According to r²SCAN, Ir4Pt6Ni2CuAu3 (P1) has a volume of 14.7 Å³/atom. At the mBEEF level, Nb8Si (I4/mmm) shows an energy of formation of -0.10 eV/atom. At the PBEsol level, IrFeNd2O6 (P4/mmm) shows a volume of 11.7 Å³/atom. According to LDA, cadmium telluride (CdTe) (R3m) has a volume of 33.6 Å³/atom. In experiments on CdTe (F-43m), the volume is 34.01 Å³/atom (diffraction). According to OFR2, chromium (Cr) (Im-3m) (biaxially strained by +1% in the (001) plane, cell otherwise fixed) has a reflectance at 589 nm of 64.33 %, a refractive index at 589 nm of 4.791, an extinction coefficient at 589 nm of 4.494, a refractive index at 193 nm of 0.734 and an extinction coefficient at 193 nm of 1.903. When unstrained Cr (Im-3m) is measured, the refractive index is 3.1348 (at 633 nm). According to SG4, TaPd6Al (P4/mmm) has a volume of 14.6 Å³/atom. At the MACE-MPA-0 (machine-learned potential) level, SnGeSi2O8 (Pm) shows an energy of formation of -2.20 eV/atom. According to PBEsol, SnFeLaN (P4/nmm) (collinear AFM, moments changing sign from one (110) plane to the next) has a volume of 17.9 Å³/atom. At the MGGAC level, Co6N (P-31m) (ferromagnetic order) shows a calculated band gap of 0.00 eV. At the r2SCAN+D3(BJ) level, MgSnS3 (R-3) shows a volume of 20.7 Å³/atom. According to LDA, C4H12Br4CuN2 (C2/c) (at 12 GPa) has a largest spin moment on one atom of 0.377 μB. According to HSE06, FeLa2LiO6 (R-3) (biaxially strained by -2% in the (11-20) plane) (remark: not the ground state; doubtful) has a mean electron mass of 1.52 m_e. At the PET-OMat-S (machine-learned potential) level, AgZrMg (P4/nmm) shows a lowest optical phonon at the zone centre (negative if imaginary) of 71.89 cm⁻¹. According to PBEsol, NbMgO3 (Cmcm) has a density of states within about 0.2 eV of the Fermi level of 0.157 states/eV per atom. At the PBEsol level, Mg7S5Se2 (R-3m) (biaxially strained by -2.4% in the (0001) plane) shows a hole mass (harmonic mean over directions) of 0.479 m_e, an energy relative to the unstrained cell of 11.08 meV/atom and a mean in-plane stress, positive in tension of -4.200 GPa. According to PBEsol, Ga5Ba5Si (P-6m2) has a density of states within about 0.4 eV of the Fermi level of 0.462 states/eV per atom. According to r²SCAN, Sr4MgZnSb4 (Cm) (+1.5% biaxial strain in the (001) plane) has an energy relative to the unstrained cell of 2.935 meV/atom and a mean in-plane stress, positive in tension of 0.955 GPa. According to vdW-DF-cx, Li2HCl (R-3m) (biaxially strained by +3% in the (0001) plane) has a mean electron mass of 0.50 m_e. According to r²SCAN, NiCoTi2Si2 (R3m) (biaxially strained by +3% in the (0001) plane) (remark: doubtful: the average over energy may be far from the value at the Fermi level itself, and can even change the other way) has a density of states within about 0.2 eV of the Fermi level of 0.744 states/eV per atom. At the HSE06 level, a sheet of WMoS3Se (+2% uniaxial strain in its plane, at right angles to a shortest lattice vector, other dimensions held) (remark: without LO-TO splitting) shows a top optical phonon of 456 cm-1. According to DD-r2SCANH, KSbBr4 (C2/m) has a calculated band gap of 3.00 eV. At the HSE06+D3 level, C4F6 (R-3m) (at 6 GPa) (remark: doubtful) shows a mean electron mass of 3.13 m_e. At the r2SCAN-L level, antiperovskite SnCa3O (Pm-3m) shows an energy of formation of -1.74 eV/atom. At the PET-OMAD-S (machine-learned potential) level, CdAsP (R3m) (remark: without LO-TO splitting) shows a top optical phonon of 287 cm-1.